[r2SCAN+D4] GaB4P4Sb in I-4, neutral P vacancy, 30-atom cell: calculated largest energy gap near the Fermi level = 0.405 eV, calculated E_LUMO − E_HOMO = 0.000 eV
[DD-RSH-CAM] Al5 Ga2 N7 in Imm2: calculated largest energy gap near the Fermi level = 5.251 eV, calculated E_LUMO − E_HOMO = 5.251 eV
[HSE06] Al7 As7 In1 Sb1 in Cm, neutral vacancy on the As sublattice (site 7 of 7), 48-atom supercell: calculated largest energy gap near the Fermi level = 0.718 eV, calculated E_LUMO − E_HOMO = 0.000 eV
[DSH] Cl6 K1 Li1 Mn1 in P312 (remark: doubtful): calculated largest energy gap near the Fermi level = 3.606 eV
[TPSSh] wolframite-type MgMoO₄: calculated largest energy gap near the Fermi level = 3.447 eV, calculated E_LUMO − E_HOMO = 3.447 eV; vs experiment: MgMoO4 (C2/m): optical gap = 4.97 eV (the energy at which the edge's Urbach tails converge, from 100 to 500 K, by optical absorption, on a single crystal)
[LDA] K1 S2 Sc1 in R-3m, As incorporated on the S sublattice, substituted fraction x = 1/14 (remark: doubtful: the moment doesn't fit the electron count, so bands are partly filled on this k-mesh): calculated largest energy gap near the Fermi level = 1.157 eV, calculated E_LUMO − E_HOMO = 0.000 eV
[HSEsol] Y2SSe2 in Cmcm: calculated largest energy gap near the Fermi level = 1.237 eV, calculated E_LUMO − E_HOMO = 1.237 eV
[DD-r2SCANH] MnP4 in Cc, Fe substituting for Mn (site 2 of 2), 1 in 8: calculated largest energy gap near the Fermi level = 1.036 eV, calculated E_LUMO − E_HOMO = 1.036 eV, net magnetic moment of the simulation cell (spin only) = 1 Bohr magnetons, largest atomic spin magnetic moment = 0.946 Bohr magnetons; vs experiment: undoped MnP4 (monoclinic 8-layer (8L), C2/c): band gap = 0.28 eV (single crystal, thermal gap, twice the resistivity activation energy, resistivity vs temperature)